First-principles data

[r2SCAN on r2SCAN+rVV10 geometries] BPSG oxide with atomic ratios B/Si = 3/14 and P/Si = 2/14 (simulation cell Si28B6P4O75), reaction Si-O + H2 → Si-H + H-O of one molecule with one Si-O bond, one 1.62 Å bond screened for low product energy, nearest neighbours 4 O for the attacked Si and 1 B plus 1 Si for the leaving O, whose bond angle is 121° (remark: barely checked against measurements; the glass is a bond-switching model; other bonds change too; probably about 0.2 eV too low, to judge by coupled cluster on molecules; includes a lasting rearrangement of the glass): transition-state energy relative to the gas-phase molecule and pristine glass = 2.41 eV
[r2SCAN-D4/SMD//B3LYP-D4] oxidation of the Si–H bond in Si(OH)3-H by HO2⁻ in water, 3 extra explicit H2O, [etchant] = 1 M, multistep oxidation pathway (remark: this method missed its lab check): maximum Gibbs energy rise from the reactants or any minimum to a later transition state at 25 °C = 29.4 kJ/mol, lg(k/s⁻¹) per bond from Eyring theory at 25 °C and c(etchant) = 1 mol/L = 7.6
[rev-vdW-DF2] substitutional Ti at a site 4.0 Å below the Rh(110) surface: height h of Ti above the top atoms of the bare surface = -3.90 Å, distance of Ti from the ideal lattice position = 0.05 Å, shortest Ti–Rh distance = 2.66 Å, net Bader charge of Ti = 1.40 e, max. host atom displacement = 0.06 Å
[LAK on r2SCAN geometries] amorphous In-Zn oxide (In:Zn = 5:1), O atom (bonded to 3 In; to 4 In without the defect; 2.99 Å from the defect) at interstitial H (charge +1; as a hydroxyl; nearest metals In at 2.5 Å, In at 2.7 Å, In at 2.8 Å, In at 2.8 Å and In at 2.9 Å) (remark: such values missed their lab check; a learned potential made the glass; the sign means little, as η is near 1): oxygen-17 quadrupolar coupling C_Q = 2.03 MHz
[transition-state theory on r2SCAN+rVV10] bare W(110) surface, MoCl5 adsorbed on a full inhibitor layer of trichloro(propyl)silane (bound by Si(nPr)Cl3 → SiC3H7* + 3 Cl*; 1.3 per nm²), in-plane cell area 1.48 nm² (remark: not checked against measurements; the inhibitors move aside, over an unknown barrier; with estimated vibrations): Arrhenius Ea for molecular desorption at 400 °C = 3.51 eV, log10 of the prefactor of molecular desorption in s⁻¹ at 400 °C = 18.7, log10 k_des (k_des in s⁻¹) for desorption of the intact molecule at 250 °C = -15.2, log10 k_des (k_des in s⁻¹) for desorption of the intact molecule at 400 °C = -7.6, log10 k_des (k_des in s⁻¹) for desorption of the intact molecule at 550 °C = -2.8
[PBE0-D3(BJ)] gas-phase reaction MgMe2 → MgMe + Me: reactant Mg-C distance to the leaving group = 2.087 Å, total Wiberg-Mayer bond order to the leaving ligand = 0.49, inverse compliance constant of the breaking bond = 159 N/m, Bader charge of the leaving ligand in the reactant = -0.78 e, ΔE_elec for dissociation into unrelaxed fragments = 302 kJ/mol
[r2SCAN+rVV10] Fe single atom + V_Te(top) + V_Te(bottom), same column, in free-standing 1H-MoTe2 monolayer, where the atom settles on the sheet (remark: this method missed its lab check): perpendicular distance from the mid-plane of the sheet = 1.72 Å
[PBEsol] cubic carbon (C) [Fd-3m, no. 227]: lattice constant a = 3.555 Å [measured: a = 3.57 Å (diamond)]
[transition-state theory on r2SCAN+rVV10] bare Mo(110) surface, reaction phenol → C6H5O* + H* (by C-H scission), A = 1.12 nm², P = 10 Pa (remark: this method missed its lab check on sticking probabilities; with estimated vibrations): log10 of the prefactor of the reaction from the adsorbed state in s⁻¹ at 250 °C = 12.9, base-10 logarithm of the unimolecular rate constant from the adsorbed state in s⁻¹ at 250 °C = 5.1
[transition-state theory on RPBE with PBEsol's prefactor] isolated Cu adatom at an Co-alloyed A-type step edge on Cu(111) (Co in alternate edge sites) (remark: the same calculation in r2SCAN+rVV10 missed its lab check on barriers; the added element's arrangement is assumed): periphery-diffusion hopping rate per path along the foot of the step at 25 °C = 6.6e+06 s⁻¹, periphery-diffusion hopping rate per path along the foot of the step at 100 °C = 9.5e+07 s⁻¹, periphery-diffusion hopping rate per path along the foot of the step at 250 °C = 2e+09 s⁻¹, periphery-diffusion hopping rate per path along the foot of the step at 400 °C = 1.1e+10 s⁻¹
[RPBE//rev-vdW-DF2] elementary step ScCl3* → ScCl2* + Cl* on Al3Sc(111) (Al/Sc termination, Sc precoverage 10.3 nm⁻²), slab cell with a surface area of 1.16 nm² (remark: it may split as it lands): forward barrier Ea,fwd, referenced to the adsorbed reactant = 0.60 eV
[r2SCAN+rVV10] clean Ge(111)-2×2 with adatoms, reaction AsH3(g) → AsH2* + H* (dissociative adsorption; AsH2 goes to the Ge adatom and H to the Ge rest atom) at an adatom and the nearest rest atom (bare Ge and bare Ge), 1.66 nm² cell: ΔZPE‡ (transition state minus adsorbed state) = -0.07 eV, zero-point vibrational contribution to the energy of the activated complex, relative to the separated reactants = -0.05 eV, ZPE(adsorbed state before reaction) − ZPE(separated reactants) = 0.02 eV, zero-point vibrational energy (ZPVE) correction to the reaction energy of the product relative to the separated reactants = 0.05 eV
[r2SCAN] a-In-Zn-O (In:Zn = 1:5) containing an H_i defect, 150-atom model no. 5 (remark: a learned potential made the glass; not checked against measurements; the RPA puts such levels lower in energy; the trap may ionise in a larger cell): thermodynamic (+1/-1) level measured downwards from the conduction band minimum, with the site optimized separately for each charge state = -0.91 eV
[r2SCAN-D4//ωB97X-D3(BJ)] gas-phase dissociation Ti(MeCp)I3 → TiI3 + MeCp (remark: not checked against measurements; the double hybrid and the other functionals disagree): BDE at 0 K = 3.29 eV
[r2SCAN] C54 titanium disilicide, vacancy-mediated Al diffusion on the Ti sublattice, path: the lowest for long-range travel within one plane (remark: a rival form or path lies close; not checked against measurements): ΔVm (> 0 if the migration barrier rises under compression) = 9.9 Å^3, strain derivative of the migration barrier for biaxial strain in the (001) plane (tensile positive) = -168 meV/%, change in migration barrier per unit tensile strain, uniaxial stress along [100] = -32 meV/%
[rev-vdW-DF2] CH3CNCH2(a) → CH2CNCH2(a) + H(a) on RhAl(110)-Al/Rh (remark: this method missed its lab check): forward barrier Ea,fwd, referenced to the adsorbed reactant = 0.59 eV
[DD-PBE0 on HSE06 geometries] bixbyite indium oxide, nearest-neighbor Ga(In)–V(In) pair, charge 0, spin 1/2, on the In site with 6 O at a mean 2.19 Å and the In site with 6 O at a mean 2.19 Å, about C1 symmetry, nucleus: In with 6 O at 2.13 to 2.45 Å, 2.45 Å from the atom with the most spin: e²Qq/h of ¹¹⁵In = 228 MHz, spin-up minus spin-down electron count in the atom's Voronoi cell = -0.001 electrons
[r2SCAN-D4//ωB97X-D3(BJ)] gaseous GeBr3I, name: tribromoiodogermane (remark: not checked against measurements; probably a little low, as the bonds to iodine come out too short): VEA = 1.59 eV, anion vertical detachment energy = 3.33 eV
[rev-vdW-DF2] reaction Ir(acac)(CO)2* → Ir(acac)(CO)* + CO* on Ir(111) precovered with 7.4 O per nm², 1.61 nm² cell, acac: acetylacetonate (remark: this method missed its lab check on clean surfaces' barriers): transition-state energy relative to the gas-phase reactant = -1.29 eV, transition-state destabilization relative to the clean surface, both energies referenced to the gas (positive = less stable) = 1.28 eV
[LAK on r2SCAN geometries] amorphous InGaZnO4 of low density (5.53 g/cm³), O atom (neighbours Ga at 1.86 Å (which has 4 O), Zn at 1.98 Å (2 O), Zn at 2.01 Å (5 O), In at 2.30 Å (5 O); 3.09 Å from the defect) at an O vacancy (charge +1; the missing O was bonded to 2 In, 1 Ga and 1 Zn; nearest metals Zn at 1.7 Å, Ga at 1.9 Å, In at 2.3 Å, In at 2.7 Å and Zn at 3.8 Å) (remark: a learned potential made the glass; this form is never the stable one in HSE06): spin-up minus spin-down s-electron count in the atomic PAW sphere = 0.004 electrons, p spin population ρp inside the atom's PAW sphere = 0.059 electrons
[HSE06] zinc-blende boron phosphide [F-43m, no. 216], point defect Ni(i) (remark: a lower state may be missing; this method missed its lab check on levels): zero-phonon transition energy for electron capture by the q = +1 defect = 1.72 eV, structural relaxation energy after a defect of charge +1 captures an electron = 0.08 eV, peak emission energy Eem for electron capture at charge +1 (if radiative) = 1.65 eV, emission linewidth at 300 K for electron capture by the +1 charge state = 0.15 eV
[r2SCAN] cubic zinc telluride (ZnTe) [F-43m, no. 216], Cu on Zn's site at the coherent twin boundary on (111), rotational twin, defect charge q = -1: Bader charge of Cu at the site nearest the fault plane = 0.22 e, nearest-neighbour distance of Cu at the site closest to the fault plane = 2.579 Å, Q_Bader(Cu), far from the fault = 0.22 e, nearest-neighbor distance of Cu far from the fault = 2.576 Å
[r2SCAN+rVV10] initially bare C-type (bixbyite) Y2O3(111) after HCl adsorption to a surface coverage of 0.5 per square nanometer, 1.94 nm² slab cell (remark: from a provisional projection): ⟨ICOHP⟩ of intact O–Y back bonds, before modification, surface O sites taking up 1 added H = -4.43 eV, final-state average ICOHP of the unbroken back bonds to Y of surface O atoms having 1 added H neighbors = -2.70 eV
[r2SCAN+rVV10] a-SiO2 surface with OH coverage of 4.1 nm⁻², etch step (*O)Si(OH)3 + H2O(g) → *OH + Si(OH)4(g) (H2O breaking the last Si-O back bond; once the site has reacted with 2 H2O), reacting Si initially has O nearest neighbors at 1.62, 1.63, 1.63 and 1.63 Å and loses its bond to the one at 1.63 Å, 1.45 nm² cell (remark: one patch of a glass that a learned potential made; one site of one small amorphous model; the surface is metastable, as it has a lower form): Si-O distance at the transition state (a bond that the reaction forms) = 1.74 Å, O-H distance at the transition state (a bond that the reaction forms) = 1.26 Å, scissile O–H bond length in the transition structure = 1.15 Å, scissile Si–O bond length in the transition structure = 2.00 Å, lower bound on the imaginary frequency of the transition state = 820 1/cm